Calculated properties

compound; space group; theory; result; experiment
orthorhombic Cd₃AsCl₃; Pnma; r²SCAN+rVV10; "modulus of rigidity 10.7 GPa; Young's modulus (Y) 29.2 GPa; Poisson's coefficient ν 0.37; density 4.61 g cm⁻³; bulk modulus B 36.5 GPa; elastic anisotropy index Aᵁ 0.30"; -
K4P2S6; P21/c; r²SCAN+rVV10; "second-order elastic constant C11 28.2 GPa; second-order elastic constant C12 3.3 GPa; second-order elastic constant C13 13.0 GPa; second-order elastic constant C22 41.2 GPa; second-order elastic constant C23 15.2 GPa; second-order elastic constant C33 31.2 GPa"; -
tetragonal MgFeIr₄Ga₂; P4/mmm; r2SCAN meta-GGA; calculated band gap in the presence of spin-orbit coupling 0.00 eV; -
tetragonal RhZn₄; I4/m; r2SCAN meta-GGA; DOS at EF 0.31 per eV per atom; -
tetragonal Sc₈AlC₄; I4/m; r2SCAN meta-GGA; "plasma energy ħω_p 1.96 eV; Fermi velocity vF (rms) 2.11 ×10⁵ m/s; ρλ 31.0 ×10⁻¹⁶ Ω m²; smallest intraband plasma frequency 1.28 eV; maximum plasma frequency 2.88 eV; ρλ product along the best axis 16.5 ×10⁻¹⁶ Ω m²"; -
monoclinic Ba₂TeS₄; P2₁/m; r²SCAN+rVV10; "mean Bader charge on barium atoms 1.50 e; mean Bader charge on tellurium atoms 1.08 e; mean Bader charge on sulfur atoms -1.02 e"; -
Sr2Zn3(PO4)2(TeO3)2; P21/c; r²SCAN with spin–orbit coupling; "energy separation of the spin-split valence bands 0.00 meV; valence-band linear Rashba/Dresselhaus spin-splitting coefficient 0.00 eV Å; energy separation of the spin-split conduction bands 0.00 meV; spin-splitting coefficient αCB 0.00 eV Å"; -
triclinic BaCuO₂(O₂); P-1; r²SCAN shifted to the HSE06 gap; "calculated blueshift of the absorption onset from the bandgap 0.12 eV; photon energy hν at the 10 per micron onset of direct absorption 2.80 eV; linear absorption coefficient (direct transitions, 589 nm) 0.00 per μm; ideal PCE at 0.5 μm absorber thickness (direct transitions only) 8.3 %"; -
monoclinic Cs₂K₂Au₂O; C2/m; r2SCAN meta-GGA; "electron DOS effective mass 0.74 m_0; effective DOS Nc (T = 300 K) 1.6e+19 cm⁻³; CB1–CB2 separation 0.90 eV; hole eff. mass 6.3 m_0; m*_DOS,h 9.4 m_0; effective density of states for holes at T = 300 K 7.2e+20 cm⁻³"; -
LaAsO; P21/m; r2SCAN meta-GGA; calculated band gap 0.00 eV; -
C12H10CoN4O6V2; P-1; r²SCAN+rVV10; conduction-band effective mass 34.00 m_0; -
tetragonal MgCo₂In₅; P4₂/m; r2SCAN meta-GGA; "minimum Co–In interatomic distance 2.57 Å; minimum Mg–Co interatomic distance 2.65 Å"; -
BaGd2Si2S8; Cc; r2SCAN meta-GGA; "Ba 5p orbital occupancy per atom 6.0; VBM-referenced center of mass of the occupied Ba 5p partial DOS -11.84 eV; Gd 5d orbital occupancy per atom 1.7; Gd 4f orbital occupancy per atom 7.1; VBM-referenced center of mass of the occupied Gd 4f partial DOS -4.57 eV; Si 3p orbital occupancy per atom 2.2"; -
Sm2Ru2O7; Fd-3m; r2SCAN meta-GGA; "K/μ 2.27; compressional wave velocity 6.60 km/s; shear sound velocity 3.48 km/s; average elastic wave velocity vm 3.89 km/s; TD 501 K; glass limit of κ_lat 1.4 W/(m K)"; -
monoclinic KSbO₂; C2/c; HSE06 hybrid DFT; calculated band gap 2.93 eV; -
rhombohedral Sc₄Rh₂Ir; R-3m; r2SCAN meta-GGA; heat of formation -0.91 eV per atom; -
tetragonal Sc₃Si; P4₂/n; r2SCAN meta-GGA; "orbital-resolved DOS at EF for Sc 3d (eV⁻¹ per Sc atom) 1.05; orbital-resolved DOS at EF for Si 3p (eV⁻¹ per Si atom) 0.14"; -
NaOsAsO6; C2; r2SCAN meta-GGA; cell volume per atom 12.4 Å^3/atom; -
orthorhombic TlAg₂AsSe₄; I222; r²SCAN+rVV10; "Bader volume averaged over Tl sites 28.6 Å³; Bader volume averaged over Ag sites 21.9 Å³; Bader volume averaged over As sites 17.4 Å³; Bader volume averaged over Se sites 29.2 Å³"; -
rhombohedral PtTe₂ (platinum ditelluride); R-3m; r²SCAN+rVV10; calculated band gap in the presence of spin-orbit coupling 0.00 eV; PtTe2 (1T monolayer, P-3m1): band gap 0.51 eV (monolayer, film, scanning tunneling spectroscopy)
monoclinic C₁₈H₁₅BrO₃; P2₁; r²SCAN+rVV10; "C 2p orbital occupancy per atom 2.7; VBM-referenced center of mass of the occupied C 2p partial DOS -5.17 eV; H 1s orbital occupancy per atom 0.7; VBM-referenced center of mass of the occupied H 1s partial DOS -5.84 eV; O 2p orbital occupancy per atom 4.2; VBM-referenced center of mass of the occupied O 2p partial DOS -4.81 eV"; -
monoclinic Ti₃TaRh; C2/m; r2SCAN meta-GGA; heat of formation -0.35 eV per atom; -
RhPt2Zn; P4/mmm; r2SCAN meta-GGA; cell volume per atom 14.4 Å^3/atom; -
triclinic Rb₄PbO₄; P-1; r2SCAN meta-GGA; "ΔE_hull 0.0 meV/atom; E_coh 3.27 eV per atom; density 4.83 g cm⁻³; energy of formation including the spin-orbit interaction -1.339 eV per atom"; -